First-principles data

r2SCAN+rVV10 run on GaAlSb2 [I-42d] finished: theoretical minimum vertical gap between the valence and conduction bands = 1.28 eV
r2SCANh run on monoclinic Gd2MoO6 finished: theoretical minimum vertical gap between the valence and conduction bands = 3.30 eV, theoretical band gap with SOC = 3.29 eV, ρ_calc = 7.09 g/cm³ [experiment: band gap = 3.28 eV (powder, absorption edge from reflection spectrum)]